DFT results

When the point defect Co(Pd) in Al₁₁LaPd (C2/m) (1 out of 4) is calculated with DFT (PBEsol), the substitution energy E_sub is 0.57 eV. When the (010) surface of Zr4Co (Ibam) (18.9 Å film) is calculated with EAM (force field), the surface energy γ is 1.38 J/m^2. We ran SOGGA11 on the neutral point defect V(K) (site 1 of 2) in K₃O₉Ta₂Zr (P-3m1) (45-atom supercell, referenced to the pure elements) (remark: doubtful: it includes the strain energy of another functional's geometry) and found that its formation energy is 2.98 eV. In the lab, undoped AgAlO2 (3-layer polytype, R-3m) shows a band gap of 3.2 eV (powder, diffuse reflectance). When the point defect Cr(Al) in delafossite AgAlO₂ (R-3m) (1 out of 16) is calculated with DD-r²SCANH, the calculated widest gap in the density of states around EF is 3.200 eV, the calculated energy separation between the highest filled and lowest empty states is 3.200 eV, the net magnetic moment of the simulation cell (spin only) is 3 Bohr magnetons and the maximum local spin moment is 2.901 Bohr magnetons.